Computed values

compound; space group; case; functional; remark; ionization potential [eV]; measured
yttrium nickel bromide (Y6NiBr10); P-1, No. 2; (001) slab, d_slab = 8.3 Å; DFT (LDA); -; 4.41; -
magnesium zinc oxide (Mg3ZnO4); Imm2, No. 44; (100) slab, d_slab = 7.0 Å; r2SCAN+D3(BJ); -; 5.27; -
InGaAlAs3; P3m1; (11-20) surface, 6.2 Å film; DFT-HSE06; -; 5.54; -
PbSn4SeTe4; I4/mmm, No. 139; (100) slab, d_slab = 4.4 Å; DFT-PBEsol; -; 4.60; -
lead cadmium zinc selenide (PbCdZn2Se4); I-4, No. 82; (100) slab, d_slab = 12.2 Å; DFT-r2SCAN; doubtful: the cells may differ in a second way, such as a distortion that only some of them made, so their differences needn't come from the stated change; 5.45; -
SnGeSe3; P21/c, No. 14; nanosheet, 1L; HISS; -; 6.01; -
MgV4S8; F-43m; (001) surface, 4.9 Å film; HISS; doubtful: the cells may be in different spin or electronic states, so their differences needn't come from the stated change; 6.99; -
indium gallium selenide (InGaSe3); P21/m, No. 11; nanosheet, 2 monolayers; DFT (LDA); -; 6.15; -
calcium thorium iodide (CaThI6); C2/m, No. 12; nanosheet, 2 monolayers; DFT-r2SCAN; -; 6.71; -
Cs2Hg3Ge2S8; P-1, No. 2; (110) slab, d_slab = 8.0 Å; TM; -; 5.62; -
yttrium scandium chromium oxide (YScCr2O8); I-4m2, No. 119; (100) slab, d_slab = 3.5 Å; DFT-HSE06; -; 6.34; -
In3Al2NP4; Cm, No. 8; (010) slab, d_slab = 5.9 Å; DFT-r2SCAN; -; 5.54; -
Sn2PtS4Se2; -; neutral tin vacancy (next to 3 S and 3 Se) in a sheet, 27 atoms/cell; DFT-PBEsol; doubtful; 5.96; -
Ge6TeSe5; Cm, No. 8; (010) slab, d_slab = 5.9 Å; PBE0@PBE; -; 5.82; -
anticotunnite lithium sulfide; -; (010) slab, d_slab = 5.6 Å; HISS; -; 6.19; -
ZrSe2 (zirconium diselenide); Pca21, No. 29; (100) slab, d_slab = 6.7 Å; DFT-PBEsol; -; 4.15; ZrSe2 (P-3m1): ionisation energy = 6.12 eV (single crystal, (001) face, photoemission)
RhTeBr; -; sulfur substituting for bromine in a sheet, site fraction 1/12; DFT-HSE06; -; 6.01; -
barium antimonide (Ba5Sb4); Cmce, No. 64; (001) slab, d_slab = 9.0 Å; DFT-r2SCAN; -; 2.75; -
LuYO4; Cm; (010) surface, 3.6 Å film; DFT-HSE06; -; 5.65; -
Ge2O3; -; nanosheet; rMS-RPBEl; -; 5.95; -
InGeTe3; P-31m, No. 162; nanosheet, 2 monolayers; r2SCAN+D3(BJ); -; 5.47; -
TeSe2; C2, No. 5; nanosheet, 1L; SCAN+rVV10; doubtful: it relaxed to a cell whose proportions differ from the given one's by over 8%; 5.59; -
LaBiO2Se; P21/m, No. 11; (110) slab, d_slab = 10.3 Å; TASK; -; 5.11; -
GaB2As2Sb; Imm2, No. 44; (100) slab, d_slab = 7.1 Å; DFT-PBEsol; -; 4.70; -